1. ZnO [P63/mmc]: rev-vdW-DF2 mean NN distance 1.890 Å, lattice parameter along the a axis 3.274 Å, shortest interatomic distance involving Zn 1.890 Å
2. HfSn2S5Se, sheet, +1.5% biaxial strain in its plane: DFT (PBEsol) ΔE vs. the undeformed cell 4.136 meV atom⁻¹, average in-plane stress (tensile positive) 1.213 N/m
3. cubic SiI₄ [P-43m]: r2SCAN+D3(BJ) crystal density 3.923 g/cm^3, mean NN distance 2.438 Å, lattice parameter along the a axis 6.098 Å, ⟨d⟩ from the Si site to its 4 NNs 2.438 Å; vs experimental value: SiI4 (cubic, Pa-3): density 4.198 g/cm³
4. trigonal Tl₄Ga₄SSe₇ [P3m1]: r2SCAN+D3(BJ) effective mass of electrons 0.08 m_e
5. trigonal ordered W₀.₅Mo₀.₅Al₅ [P312]: SevenNet-l3i5 (machine-learned potential) cell volume per atom 15 Å3/atom
6. SnMoS4 [P-6m2], +1.2% biaxial strain in the (0001) plane: vdW-DF-C09 cell volume per atom 20 Å3/atom
7. trigonal Ga₃Al₃Sb₅P [P3m1]: HSE03 calculated bandgap energy 0.0 eV
8. trigonal HfW₂CN₂ [P3m1], at 6 GPa: DFT (r2SCAN) volume change -1.766 %
9. orthorhombic TiO₂ [Pnma]: MS2 calculated bandgap energy 3.4 eV; vs experimental value: TiO2 (phase not stated): band gap 3.0 eV (bulk)
10. GeSi4C4Sn [P3m1], -0.8% biaxial strain in the (11-20) plane: DFT (LDA) N(E) within ~0.2 eV of EF 0.137 states/eV per atom
11. orthorhombic Fe₃Rh₄In [Pmmm]: MACE-MPA-0 (machine-learned potential) B0 190 GPa
12. tetragonal TiRuIrAl [P4mm]: DFT (PBE) (remark: without LO-TO splitting) highest phonon wavenumber at q = 0 (without LO–TO splitting) 401 cm⁻¹
13. rhombohedral LaGaO₃: PET-OMAD-S (machine-learned potential) (remark: without LO-TO splitting) highest phonon wavenumber at q = 0 (without LO–TO splitting) 665 cm⁻¹
14. MnMoN2 [P-6m2]: MACE-MPA-0 (machine-learned potential) (remark: not the ground state) B0 267 GPa
15. NiClI, nanosheet, +2.4% biaxial strain in its plane: LDA+U (remark: doubtful) conduction band minimum below the vacuum level 4.5 eV
16. ZnCdGaIn3O8 [R3m]: AM05 effective mass of electrons 0.18 m_e
17. tetragonal PbAl₂SnO₆ [P4/mmm]: DFT (PBE) E_form -1.8 eV per atom
18. trigonal Bi₅AsSe₃Te₃ [P3m1], +2% biaxial strain in the (0001) plane: PBE+D3(BJ) cell volume per atom 30 Å3/atom
19. PbO, nanosheet: DFT (PBEsol) calculated bandgap energy 2.6 eV
20. tetragonal SiC [I-4m2]: DFT (r2SCAN) cell volume per atom 11 Å3/atom; vs experimental value: SiC (R3m): volume 10.33 Å³/atom (diffraction)
21. rhombohedral BiFeO3 [R3c], at 5 GPa: PBEsol+U effective mass of electrons 1.94 m_e
22. monoclinic Ge₂SeSO₆ [Pm]: SevenNet-l3i5 (machine-learned potential) (remark: doubtful: it relaxed to a cell whose proportions differ from the given one's by over 8%) Hill-averaged shear modulus GH 4.16 GPa, polycrystalline Young's modulus (Hill) 10.86 GPa, Hill-averaged Poisson ratio 0.305, longitudinal sound velocity vl (polycrystalline) 2.233 km/s, polycrystalline shear wave velocity 1.182 km/s, elastic Debye temperature θD 145.8 K
23. tetragonal Au₉InSnSb [P4mm]: DFT (PBE) calculated bandgap energy 0.0 eV
24. LiZr2NiIn [Cmmm], +1% biaxial strain in the (001) plane: DFT (PBE) lattice parameter along the a axis 10.23 Å, lattice constant b 10.53 Å, cell parameter along the c axis 3.468 Å, crystal density 6.451 g/cm^3, mean NN distance 2.644 Å, minimum first-shell coordination distance d_min of Zr 2.545 Å
25. cubic perovskite SrTiO₃: MACE-MPA-0 (machine-learned potential) (remark: without LO-TO splitting) highest phonon wavenumber at q = 0 (without LO–TO splitting) 501 cm⁻¹; vs experimental value: highest zone-centre phonon 546 cm⁻¹ (cubic perovskite, earlier experimental reports)
26. tetragonal MgLa₂O₄ [I4/mmm], +1.6% biaxial strain in the (001) plane, other dimensions held: DFT (r2SCAN) (remark: doubtful) hole effective mass mh* harmonically averaged over directions 1.899 m_e
27. orthorhombic AlGa₂N₃ [Imm2], +1.5% biaxial strain in the (001) plane: PBE0@PBE calculated direct band gap 4.291 eV; vs experimental value: AlGa2N3 (alloy, P63mc): band gap 4.09 eV (film, photoluminescence peak)
28. orthorhombic CoVO₄ [Cmmm]: DFT (PBE) lattice parameter along the a axis 6.233 Å, lattice constant b 6.317 Å, cell parameter along the c axis 2.840 Å, crystal density 5.164 g/cm^3, mean NN distance 1.885 Å, minimum first-shell coordination distance d_min of O 1.873 Å
29. orthorhombic RhFe [Cmmm]: DFT (LDA) net magnetization 1.5 μ_B/atom; vs experimental value: RhFe (CsCl-type, Pm-3m): saturation moment per atom 1.85 μB (polycrystal, 52.0 at.% Rh; high-temperature ferromagnetic phase, extrapolated to 0 K, magnetization)
30. trigonal AgPd [P3m1], -1.2% biaxial strain in the (11-20) plane: DFT (PBE) cell volume per atom 16 Å3/atom
31. monoclinic In₃AlB₂N₆ [Cm], at 2.5 GPa: PBE0@PBE calculated bandgap energy 2.4 eV
32. hexagonal Gd₂Au₂GaP [P-6m2], at 8 GPa: DFT (r2SCAN) net magnetization 2.4 μ_B/atom